DFT results

At the PBEsol level, a (1 1 1) slab of cubic Cl6 Pd1 Tl2 [No. 225] (film 11.2 angstroms in thickness) shows an electron affinity (EA) of 5.83 eV.
At the r2SCAN level, rhombohedral Ba2 Cu1 Pt1 Zn6 [No. 166] shows an a-axis lattice constant of 6.625 angstrom, a c of 17.21 angstrom, a calculated density of 7.048 g/cc, an average nearest-neighbor distance ⟨dNN⟩ of 2.659 angstrom and a separation of the closest pair of atoms of 2.459 angstrom.
According to BLYP, a (1 0 0) slab of monoclinic Mg1 Sn2 [No. 12] (film 9.5 angstroms in thickness) has a WF of 3.75 eV.
According to PBEsol, a Re substitutional on Mg in cubic MgO₂ (1 of 8 replaced) has an a-axis lattice constant of 4.929 angstrom, an average distance from the dopant site to its 6 nearest neighbors of 1.920 angstrom and a lattice volume change on a per-atom basis of 5.823 %.
According to HSE06, a neutral In-on-Sb antisite in monoclinic In1 O6 Sb1 Sr2 [No. 14] (periodic cell with 40 atoms) has a computed widest DOS gap near the Fermi level EF of 2.835 eV, a computed energy gap between occupied and unoccupied states of 0.399 eV, a total magnetization of the cell of 2 Bohr magnetons and a highest spin magnetic moment among all atomic sites of 0.260 Bohr magnetons. Experimentally, undoped In1 O6 Sb1 Sr2 (P21/c) has a band gap of 4.2 eV (powder, diffuse reflectance).
At the LDA level, ZnCr2Se4 [Fd-3m] shows a cell volume per atom of 19.5 Å3/atom.
According to PBEsol, a (1 0 0) slab of tetragonal La2 Mg1 O6 Si1 [No. 87] (film 10.7 angstroms in thickness) has a valence band maximum below the vacuum level of 6.06 eV.
At the PBEsol level, tetragonal N4 Ti1 V8 Zr3 [No. 107] shows an enthalpy of formation of -0.96 eV/atom.
According to HSE06, a neutral native Y interstitial in tetragonal B1 Co1 N1 Y1 [No. 129] (32-site supercell, all Δμ = 0 relative to the elemental phases) (remark: doubtful: it includes the strain energy of another functional's geometry) has a formation enthalpy of 8.74 eV.
At the TM level, Cd4HgSeTe4 [Cm] (remark: doubtful: the gap is so narrow that the bands may be inverted) shows an average electron effective mass of 0.04 m_e.
According to MACE-MPA-0 (machine-learned potential), monoclinic Hf4 O4 Ti3 Zr1 [No. 8] has a cell volume per atom of 14.4 Å3/atom.
At the r2SCAN level, MnRuP4 [P2/m] shows an a-axis lattice constant of 5.072 angstrom, a b-axis lattice constant of 2.828 angstrom, a c of 5.849 angstrom, a calculated density of 5.540 g/cc, an average nearest-neighbor distance ⟨dNN⟩ of 2.273 angstrom and a ∠(a, c) of the conventional cell of 90.46 degrees.
According to PBEsol, a (0001) slab of rhombohedral Cu2 Mg1 Zn4 [No. 166] (film 12.4 angstroms in thickness) has a density of states N(E) averaged over approximately EF ± 0.2 eV of 0.298 states/eV per atom.
According to r2SCAN, a (101̄0) slab of trigonal Co8 Fe1 Ni3 [No. 162] (film 7.4 angstroms in thickness) has an average nearest-neighbor distance ⟨dNN⟩ of 2.374 angstrom, a slab thickness between the outermost nuclei of 6.024 angstrom and a separation of the closest pair of atoms of 2.347 angstrom.
According to r2SCAN, tetragonal ordered Ag₂Te₀.₅Se₂.₅ [No. 87] has an enthalpy of formation of -0.08 eV/atom.
At the HSE06 level, a neutral P interstitial in TaNb2P3 [Cm] (48-atom cell, from the pure elements) (remark: doubtful: it includes the strain energy of another functional's geometry) shows a formation enthalpy of 3.35 eV.
At the HISS level, a neutral vacancy on the Lu sublattice in a sheet of Br2 Lu1 S2 Sc1 (periodic cell with 36 atoms) (remark: doubtful) shows a valence band maximum below the vacuum level of 7.59 eV.
According to PBEsol+D3(BJ), an As substitutional on O (site 2 of 2) in behoite (BeH₂O₂) (1 of 16 replaced) has a computed energy gap between occupied and unoccupied states of 0.677 eV.
At the MS-B86bl level, a neutral vacancy on the La sublattice in tetragonal La2 Mg1 Ni3 Sb4 [No. 115] (periodic cell with 30 atoms) shows a density of states N(E) averaged over approximately EF ± 0.4 eV of 0.419 states/eV per atom.
At the TPSS level, a Se substitutional on Te in a sheet of Te2 W1 (dopant: Se, 12.5%) (remark: doubtful) shows a valence band maximum below the vacuum level of 4.86 eV.
At the r2SCAN+rVV10 level, an As substitutional on Te (site 2 of 2) in hexagonal Mo2 Se2 Te4 W1 [No. 187] (1 of 16 replaced) shows a total magnetization of the cell of 1 Bohr magnetons and a highest spin magnetic moment among all atomic sites of 0.171 Bohr magnetons.
According to HSE06, monoclinic Ba1 Bi2 Ca1 Li2 [No. 12] has a Hill shear modulus of 25.63 GPa, a Young's modulus E in the Hill approximation of 60.72 GPa, a νH of 0.184, a longitudinal sound velocity vl (polycrystalline) of 3.394 km/s, a polycrystalline transverse sound velocity of 2.111 km/s and a θD from elastic constants of 224.7 K.
According to PBEsol, a (0001) slab of trigonal Fe2 Ga3 [No. 164] (film 9.8 angstroms in thickness) has a WF of 4.51 eV.
According to N12, a neutral In vacancy (site 3 of 3) in YSc2In3N6 [Pmm2] (24-atom cell) (remark: doubtful: the moment doesn't fit the electron count, so bands are partly filled on this k-mesh) has a total magnetization of the cell of 0.847 Bohr magnetons and a highest spin magnetic moment among all atomic sites of 0.124 Bohr magnetons.
According to r2SCAN+rVV10, the (010) surface of La3NiSi3 [Imm2] (8.7 Å film) has a density of states N(E) averaged over approximately EF ± 0.2 eV of 0.949 states/eV per atom.
According to r2SCAN+SOC, a (0 1 0) slab of orthorhombic B2 Ir2 Y1 [No. 70] (film 9.2 angstroms in thickness) (remark: doubtful: it includes the strain energy of another functional's geometry) has an E_surf of 1.98 J m-2.
According to r2SCAN+rVV10, a (0 1 0) slab of monoclinic Co1 Hf1 Nb1 Si2 [No. 12] (film 5.7 angstroms in thickness) (remark: doubtful: it includes the strain energy of another functional's geometry) has an E_surf of 2.91 J m-2.
According to HSE06, triclinic ordered In₀.₈Ga₀.₂ [No. 2] has an enthalpy of formation of 0.03 eV/atom.
According to PBEsol, a (0 0 1) slab of orthorhombic Se1 Sr3 Te2 [No. 71] (film 20.6 angstroms in thickness) has an electron affinity (EA) of 3.03 eV.
At the r2SCAN level, monoclinic Br1 H1 O1 Rb2 [No. 11] shows a cell volume per atom of 26.4 Å3/atom.
At the r2SCAN+D3(BJ) level, a sheet of CaOCl [C2/m] (2 layers) shows a cleavage energy of 0.23 J m-2.
According to SOGGA, a neutral vacancy on the Ge sublattice in orthorhombic Co4 Ge2 Hf3 Si2 [No. 71] (33-site supercell, all Δμ = 0 relative to the elemental phases) (remark: doubtful: it includes the strain energy of another functional's geometry) has a formation enthalpy of 3.39 eV.